crystal & symmetry & system & method & remark & theoretical band-gap energy [eV] & measured \\
\hline
beryllium copper gallium selenide BeCuGaSe3 & Cm & Cm order with 57% unlike pairs & M08-HX & - & 3.65 & - \\
indium lithium oxide InLiO2 & P63/mmc & on the lattice of YLiO2 & DFT-r2SCAN & - & 1.87 & InLiO2 (I41/amd): optical gap 4.0 eV (from a Tauc plot, at an unstated temperature, by diffuse reflectance, on a powder) \\
Lu4AsP3 & Pm-3m & - & HSE12s & - & 0.00 & - \\
Ce-Ir compound CeIr3 & R-3m & -1.6% uniaxial strain along [11-20] & DFT-r2SCAN & - & 0.00 & unstrained CeIr3 (R-3m): band gap 0 eV (a metal, no gap) \\
triclinic silver dimolybdate & - & -1% biaxial strain in the (100) plane & GW (G₀W₀@r²SCAN) & - & 3.62 & unstrained Ag2Mo2O7 (P-1): band gap 2.63 eV (diffuse reflectance) \\
Na-Hg-Ca-Bi compound Na2Hg2CaBi2 & R-3m & -1% biaxial strain in the (0001) plane & r²SCAN+SOC & - & 0.00 & - \\
zirconium gallium boride Zr2GaB & R-3m & - & PBEsol+SOC & - & 0.00 & - \\
Cu4ZnCdSn2S8 & C2 & -1% biaxial strain in the (001) plane & DFT-HSE06 & - & 1.40 & - \\
calcium lanthanum platinum silicide CaLaPt2Si4 & Amm2 & on the lattice of CaLaNi2Si4 & DFT-HSE06 & - & 0.00 & - \\
palladium silver germanide Pd2AgGe & P4/mmm & on the lattice of Pd2AgSn & DFT-HSE06 & - & 0.00 & - \\
Zr-Ir-Co compound ZrIr2Co & P4/mmm & -2.4% biaxial strain in the (100) plane & DFT-HSE06 & - & 0.00 & - \\
Mn-Pd compound Mn7Pd9 & I4/mmm & +2.4% biaxial strain in the (110) plane & DFT-PBEsol & not the ground state & 0.00 & - \\
alpha-GeSe & Pnma & -0.75% uniaxial strain along [010] & DFT-HSE06 & - & 1.34 & unstrained GeSe (Pnma): band gap 1.08 eV (powder, optical reflectance) \\
CaLaPt2Ni6B2 & P6/mmm & - & vdW-DF & - & 0.00 & - \\
In2S3 & R-3c & +5.4% shear strain between [11-20] and [1-100] & DFT-HSE06 & - & 1.44 & unstrained In2S3 (I41/amd): band gap 2.1 eV \\
VPt3 & Pmmn & on the lattice of NbPt3 & HSEsol & - & 0.00 & - \\
yttrium gallium garnet (Y3Ga5O12) & Ia-3d & - & DFT-PBEsol & - & 3.52 & band gap 6.6 eV (garnet, 298 K) \\
lutetium lead oxide Lu2Pb2O7 & Fd-3m & at 4 GPa & AM05 & - & 1.05 & - \\
thallium lead bromide TlPbBr3 & Pnma & - & LAK & - & 3.06 & - \\
platinum selenide Pt3Se2 & R32 & - & DFT (LDA) & - & 0.00 & - \\
Fe-Al compound FeAl4 & I4/m & - & DFT-HSE06 & - & 0.00 & - \\
yttrium copper arsenide Y2Cu4As5 & I4/mmm & +0.8% uniaxial strain along [110] & DFT-HSE06 & - & 0.00 & - \\
nickel diselenide (NiSe2) & P63mc & - & HISS & - & 0.00 & - \\
BaCaNH & P63mc & - & DFT-r2SCAN & - & 2.08 & - \\